Simulation summary

| Formula | Space group | System | Theory | Remark | Result | observed |
|---|---|---|---|---|---|---|
| monoclinic Ga$_3$Al$_3$S$_6$TeSe$_2$ | Cm, monoclinic | - | hybrid DFT (HSE06) | - | computed band gap 1.6 eV | - |
| rhombohedral lutetium scandate | R3c, rhombohedral | - | DFT (PBEsol) | doubtful: two programs disagree under PBEsol | effective mass of electrons 0.78 mₑ | - |
| Cs3NaNb4O12 | Im-3m | - | DFT (r2SCAN) | - | computed minimum direct band gap 1.790 eV | - |
| tetragonal U2RuGa8 | P4/mmm, no. 123 | +0.8% uniaxial strain along [001] | DFT (PBEsol) | not the ground state; doubtful | net magnetic moment μ 0.3 μB per atom | - |
| orthorhombic phosphorus trifluoride | Ama2, orthorhombic | +1.5% (100) biaxial strain | r²SCAN+D3(BJ) | - | elastic strain energy -0.409 meV/atom; mean biaxial stress (tension positive) 0.303 GPa | - |
| Sc2In2P3F3 | C2 | - | DFT (r2SCAN) | - | computed minimum direct band gap 0.865 eV | - |
| tetragonal Pt$_2$NbMg | P4/mmm, tetragonal | - | DFT (r2SCAN) | - | formation energy -0.8 eV/atom | - |
| LiTaRhTl | F-43m | - | EV93 | - | effective mass of electrons 3.03 mₑ | - |
| Zr3Sb4 | I4/mmm | - | LAK | - | computed band gap 0.0 eV | - |
| tetragonal Zn$_2$Ag$_9$Fe | P4/mmm, tetragonal | - | PBEsol+DMFT | - | largest long-lived d-shell local moment in the paramagnetic state 2.817 μ_B; largest instantaneous d-shell magnetic moment 2.881 μ_B | - |
| monoclinic PdTeO$_3$ | P2$_1$/m, monoclinic | -1% (001) biaxial strain | GW (G0W0 from r²SCAN) | - | computed minimum direct band gap 1.975 eV; median optical transition energy E$_{med}$ 6.607 eV | - |
| tetragonal Al$_8$PdIrFe$_6$ | I4/mmm, tetragonal | - | PET-OMat-S (machine-learned potential) | - | formation energy -0.5 eV/atom | - |
| rhombohedral ZrFe$_2$PbO$_6$ | R32, rhombohedral | cell parameters taken from PbAl$_2$ZrO$_6$ | PBEsol+DMFT | - | largest long-lived d-shell local moment in the paramagnetic state 4.586 μ_B; largest instantaneous d-shell magnetic moment 4.624 μ_B | - |
| PdFe | Pm-3m | - | DFT (LDA) | not the ground state | net magnetic moment μ 1.7 μB per atom | PdFe (disordered fcc, Fm-3m): saturation moment per atom 1.5 μB (298 K, atomically disordered) |
| tetragonal Zn$_3$CdS$_4$ | P$\bar{4}$m2, tetragonal | - | DFT (r2SCAN) | - | computed band gap 2.2 eV | Cd0.25Zn0.75S (alloy, P63mc): band gap 3.2 eV (film, optical absorption) |
| tetragonal InTi$_8$ | I4/mmm, tetragonal | - | MACE-MPA-0 (machine-learned potential) | - | average volume per atom 18 Å³/atom | - |